Simulation summary

Q: What does spline MEAM (force field) give for cubic Mo (space group Im3̄m, no. 229) (at 5 GPa)?
A: The volume is 15.6 Å³/atom.
Experimentally, Mo (Im-3m) at ambient pressure has a volume of 15.58 Å³/atom (diffraction).

Task: estimate the LDA result for trigonal molybdenum tungsten carbide MoWC₂ (space group P3̄m1, no. 164).
Answer: volume 10.2 Å³/atom